Crystal  Symmetry  Method  Volume [Å³/atom]  experiment
Bi2ZnSrNa2  R-3m  HSE06  35.5  -
CeCl2F6  Cm  r2SCAN  17.1  -
TiNa2Se2S  C2/c  r2SCAN+rVV10  23.8  -
IrCoP  F-43m  r2SCAN  12.8  -
Cd5Mg4Ca2  Ibam  PBEsol  23.5  -
Sb3O5F3  P1  r2SCAN+D4  14.8  -
VNa3O3S  R3c  r2SCAN+rVV10  15.6  -
IrTe6Cl3  R-3c  r2SCAN+D4  29.5  -
CaI3SCN  Pmn21  r2SCAN  31.8  -
Hf6CoIn2  P-62m  r2SCAN  20.8  -
NiLaSi  I41md  r2SCAN+rVV10  20.2  -
Ru3ZrC  Pm-3m  r2SCAN  13.5  -
I3Cl  Pmmn  r2SCAN+rVV10  37.3  -
CaBaGe  P4/nmm  r2SCAN+rVV10  33.5  -
Fe2Mn2N  P4/mmm  PBE  10.8  -
La4MgO6Te  P4/mmm  r2SCAN  17.9  -
Mo3WSe2S6  P-6m2  r2SCAN+D4  18.8  -
AlHgMg2  P4/mmm  r2SCAN  19.9  -
Ba2O2F2  C2/m  r2SCAN+rVV10  17.7  -
Ca2GaAlSi2  P-6m2  r2SCAN+rVV10  21.6  -
MnBr3  R3  r2SCAN+U+rVV10  27.4  -
PdNa2As2  Cmcm  r2SCAN+rVV10  22.3  -
UCo2O6  P-31m  r2SCAN  10.3  -
InPS4  Cmcm  optB86b-vdW  23.6  InPS4 (I-4): volume 23.87 Å³/atom (diffraction)
Re2Zr  Fd-3m  r2SCAN  17.4  -
SnP  P-3  r2SCAN  26.5  -
Ti7C  P3m1  PBEsol  15.4  -
SnKSb  P3m1  r2SCAN+rVV10  36.0  SnKSb (P63mc): volume 35.89 Å³/atom (diffraction)
InSb2Se4Br  C2/m  HSE06+D3  26.1  volume 27.35 Å³/atom (293 K, diffraction)
RuVTa  I4mm  r2SCAN  14.9  -
NaLi2N9  R-3c  r2SCAN  12.0  -
SnMgSrS4  I-4  r2SCAN  26.0  -